When inverse Heusler CoMn2Ge (space group F-43m) ([110] axis strained by +3.6%, remaining dimensions unchanged) is calculated with DFT (PBEsol) (remark: doubtful), the mean nearest-neighbour (NN) spacing is 2.438 Å, the shortest Mn nearest-neighbour distance is 2.436 Å and the longest Mn–neighbour distance in the first coordination sphere is 2.514 Å.
When B8 MgTe (biaxial ε_∥ = +1.5%, (0001) plane) is calculated with M06-SX, the conduction-band effective mass is 0.27 m₀.
We ran DFT (PBEsol) on Mo4AuGeC2 (space group P-6m2) and found that its c33 is 342.2 GPa, its c44 is 77.82 GPa, its Poisson's ratio (Hill) is 0.342, its polycrystalline longitudinal sound velocity is 5.727 km s⁻¹, its polycrystalline shear wave velocity is 2.809 km s⁻¹ and its elastic-constant Debye temperature T_D is 395.9 K.
When Mg4CdSnS6 (space group P2/m) is calculated with DFT (PBEsol), the lowest optical phonon frequency at Γ (imaginary shown as negative) is 66.79 1/cm, the orientationally averaged electronic relative permittivity ε_r,∞ is 7.868 and the long-wavelength refractive index n_∞ averaged over polarisation directions is 2.805.
When B1 ZnO (uniaxial [001] strain of -1.5%) is calculated with rigid-ion Morse (force field), the cell volume per atom is 9.0 Å³/atom. As measured, unstrained ZnO (P63mc) has a volume of 11.80 Å³/atom (diffraction).
We ran r2SCAN meta-GGA on In3Ti5 (space group Cmmm) and found that its calculated density is 6.522 g/cm³, its mean nearest-neighbour (NN) spacing is 2.912 Å, its lattice parameter along the a axis is 8.417 Å, its b is 8.518 Å, its unit cell dimension c is 4.146 Å and its ⟨d⟩ from the In site to its 12 NNs is 2.986 Å.
We ran DFT (PBEsol) on Cd3HgSSe3 (space group Pm) and found that its formation energy per atom is -0.47 eV/atom.
When Fe2Ca3O5F2 (space group I4/mmm) is calculated with WC, the D(E) averaged from about 0.4 eV below to about 0.4 eV above E_F is 0.326 states/eV per atom, the spin polarization ratio near the Fermi energy is -28.58 % and the largest on-site spin moment is 3.307 μB.
When InAt (space group Fm-3m) is calculated with r2SCAN meta-GGA, the hole conductivity effective mass (directional harmonic mean) is 0.209 m₀, the G_Hill is 6.27 GPa, the aggregate Young's modulus Y (VRH) is 16.57 GPa, the c11 is 38.62 GPa and the c12 is 3.76 GPa.
When MoNbSe4 (space group P-3m1) (uniaxial [11-20] strain of -2%) is calculated with r2SCAN+D3(BJ), the strain averaged over the two transverse directions is 0.416 %.
We ran DFT (PBEsol) on anti-K2NiF4-type Ca4As2O (biaxial ε_∥ = -1.5%, (100) plane) and found that its hole conductivity effective mass (directional harmonic mean) is 0.341 m₀, its energy relative to the unstrained structure is 4.995 meV atom⁻¹ and its direction-averaged in-plane stress σ_ip (positive for tension) is -2.368 GPa.
When Bi3Mn4 (space group C2/m) is calculated with DFT (PBEsol), the magnetization M is 1.65 Bohr magnetons per atom.
We ran DFT (PBEsol) on Co2MnCrZr2 (space group Cmcm) (biaxial ε_∥ = -1.5%, (100) plane) (remark: doubtful) and found that its lattice parameter along the a axis is 5.058 Å, its b is 8.357 Å, its unit cell dimension c is 7.667 Å, its calculated density is 8.346 g/cm³, its mean nearest-neighbour (NN) spacing is 2.512 Å and its shortest Cr nearest-neighbour distance is 2.347 Å.
We ran HSE06 hybrid DFT on ZnAg2Br2I2 (space group P1) and found that its computed E_g^dir is 3.200 eV, its G_Hill is 5.98 GPa, its aggregate Young's modulus Y (VRH) is 15.52 GPa, its Poisson's ratio (Hill) is 0.298, its polycrystalline longitudinal sound velocity is 2.083 km s⁻¹ and its polycrystalline shear wave velocity is 1.117 km s⁻¹.
We ran HSE06 hybrid DFT on Al2AgPd6 (space group Fmmm) (lattice parameters set to Pd6CuAl2 values) and found that its computed band gap is 0.00 eV.
We ran SCAN on NiAu2 (space group Cmmm) (Cmmm order) and found that its computed band gap is 0.00 eV.